First-principles data

Sb2Te3, sheet, +0.5% biaxial strain in its plane | PET-OMAD-S+D3(BJ) (machine-learned potential) (remark: without LO-TO splitting) | highest phonon wavenumber at q = 0 (without LO–TO splitting): 182 1/cm
cubic CsPbBr3 (space group Pm-3m), +2% uniaxial strain along [110] | PBEsol (remark: without LO-TO splitting) | highest phonon wavenumber at q = 0 (without LO–TO splitting): 94 1/cm
KTlIn2C2 (space group P-6m2) | PBEsol (remark: without LO-TO splitting) | highest phonon wavenumber at q = 0 (without LO–TO splitting): 503 1/cm
CsBr (space group Fm-3m), with the lattice vectors of CsCl | LDA (remark: without LO-TO splitting) | highest phonon wavenumber at q = 0 (without LO–TO splitting): 111 1/cm [experiment: unstrained CsBr (Pm-3m): highest zone-centre phonon 76.39 cm⁻¹ (measured phonon dispersion)]